Crystal, Symmetry, Case, Theory, Remark, Result, experiment
intermetallic Zr3Ga5, "Pmmm, No. 47", at the lattice parameters of Ti3Ga5, HSE12, -, calculated VBM–CBM gap 0.00 eV, -
InNbO4 (indium niobium oxide), "F-43m, No. 216", -, HSE, -, enthalpy of formation -2.24 eV/atom, -
intermetallic NbNi5, "P-62m, No. 189", -, GGA-PBEsol, without LO-TO splitting, ω_max(Γ) 298 1/cm, -
Li2AgAuTiS4, "I222, No. 23", -, mBJ, -, calculated lowest direct bandgap 1.683 eV, -
ordered MoS0.5Se1.5, "P-3m1, No. 164", -, SOGGA11, doubtful: it includes the strain energy of another functional's geometry, enthalpy of formation -0.43 eV/atom, -
AgZn2AlS4 (silver zinc aluminum sulfide), "I-42m, No. 121", -, WC, doubtful: it includes the strain energy of another functional's geometry, enthalpy of formation -0.79 eV/atom, -
hexagonal Be3N2, -, (0001) in-plane biaxial strain of -1.2%, r²SCAN, -, lowest zone-center optical phonon frequency (negative if imaginary) 249.0 1/cm, -
ScPt2Cd, I-4m2, -, BEEF-vdW, -, calculated VBM–CBM gap 0.00 eV, -
RhNiP (rhodium nickel phosphide), "F-43m, No. 216", -, PET-OMat-S (machine-learned potential), -, volume per atom 13.1 Å³/atom, -
TaTi3Si4 (tantalum titanium silicide), "Pmm2, No. 25", -, HSEsol, -, calculated VBM–CBM gap 0.00 eV, -
LaPdCuZn, R3m, "-3.6% biaxial strain in the (11-20) plane, other dimensions held", HISS, -, electronic DOS in a window of about ±0.2 eV centered on the Fermi energy 0.435 states/eV per atom; average Fermi velocity 6.366 10⁵ m/s; total energy per atom referenced to zero strain 30.57 meV/atom; mean biaxial stress (tension positive) -7.206 GPa, -
Nb4CN3, P2/m, -, r²SCAN, -, volume per atom 10.8 Å³/atom, -
Pd4Se (palladium selenide), "P-42_1c, No. 114", (001) in-plane biaxial strain of -2%, PET-OMat-S (machine-learned potential), without LO-TO splitting, ω_max(Γ) 222 1/cm, -
ordered TiSi0.5Ge0.5, "Cmmm, No. 65", -, r²SCAN, -, volume per atom 15.2 Å³/atom, -
Cd2HgBe2Se5 (cadmium mercury beryllium selenide), "R3m, No. 160", -, HSE, -, volume per atom 24.0 Å³/atom, -
KYSSe, R3m, -, r²SCAN, -, D_calc 3.617 g/cc; mean nearest-neighbour distance 2.914 Å; lattice parameter a 4.118 Å; lattice parameter c 22.41 Å; average of the 6 shortest interatomic distances from the K site 3.245 Å, -
orthorhombic CsPbBr3, -, [001] axis strained uniaxially by -0.8%, vdW-DF3-opt2, -, calculated VBM–CBM gap 2.75 eV, -
La4AsPI4, "C2/m, No. 12", at the lattice parameters of La4AsPBr4, r2SCAN+D3(BJ), -, lowest zone-center optical phonon frequency (negative if imaginary) 57.59 1/cm, -
CaCuO2 (calcium copper oxide), "P4/mmm, No. 123", (100) in-plane biaxial strain of +1%, PET-OMAD-S (machine-learned potential), without LO-TO splitting, ω_max(Γ) 606 1/cm, "CaCuO2 (infinite-layer, P4/mmm): highest zone-centre phonon = 573 cm⁻¹ (film, 300 K, infrared reflectivity)"
Cu3Ag3O2 (copper silver oxide), "P1, No. 1", -, HSE12, doubtful, calculated VBM–CBM gap 0.39 eV, -
Pd2Cl5F3, Cm, -, CHGNet 0.3.0 (machine-learned potential), -, volume per atom 21.2 Å³/atom, -
Ag4Zn2Si2Se3S5, P1, "+4.5% uniaxial strain along [100], other dimensions held", PET-OMAD-S (machine-learned potential), -, total energy per atom referenced to zero strain 14.70 meV/atom; uniaxial stress σ (positive in tension) 4.729 GPa, -
intermetallic Cd3Ga2, "P-3m1, No. 164", -, GGA-PBEsol, -, lowest zone-center optical phonon frequency (negative if imaginary) 58.18 1/cm, -
intermetallic Ti3Mg2, "R-3m, No. 166", -, GGA-PBEsol, -, magnetization M 0.39 μB/atom, -
Cu2ZnSnS2Se2, "C2, No. 5", -, r²SCAN, -, D_calc 5.175 g/cc; mean nearest-neighbour distance 2.348 Å; lattice parameter a 12.44 Å; unit-cell parameter b 5.536 Å; lattice parameter c 5.551 Å; lattice angle β of the conventional cell 116.4 deg, -
intermetallic ScPdCoIn, "F-43m, No. 216", -, PET-OMat-S (machine-learned potential), -, "speed of sound (longitudinal, polycrystalline) 4.614 km s⁻¹; polycrystalline transverse sound velocity 2.257 km s⁻¹; θD from elastic constants 295.5 K", -
Cs2KRbAu2P2, "Pm, No. 6", -, WC, -, enthalpy of formation -0.52 eV/atom, -
W2V2Si3Ge, "Pm, No. 6", -, HSE, -, electronic DOS in a window of about ±0.2 eV centered on the Fermi energy 0.454 states/eV per atom, -
BaLaAgS3 (barium lanthanum silver sulfide), "Cmcm, No. 63", -, HSE, -, volume per atom 26.4 Å³/atom, -
Pd3Ge2, P-3m1, -, PET-MAD-S 1.6 (machine-learned potential), -, enthalpy of formation -0.30 eV/atom, -
Y2ScCuAg2O6, "C2, No. 5", -, GGA-PBEsol, -, volume per atom 14.9 Å³/atom, -
SnO2, I4/m, -, SOGGA, -, calculated lowest direct bandgap 2.095 eV, SnO2 (P42/mnm): band gap = 3.6 eV (bulk)